{"formula": "Al1 F1 Hg1 S1", "sg": "P3m1, #156", "xc": "vdW-DF3-opt2", "remark": "without LO-TO splitting", "maximum zone-center phonon frequency (no LO-TO splitting) [1/cm]": 836}
{"formula": "10H-SiC", "sg": "P3m1, #156", "case": "[0001] axis strained uniaxially by -0.5%", "measured": "unstrained SiC (3-layer polytype, F-43m): highest zone-centre phonon = 795 cm⁻¹ (Raman)", "xc": "DFT-PBEsol", "remark": "without LO-TO splitting", "maximum zone-center phonon frequency (no LO-TO splitting) [1/cm]": 950}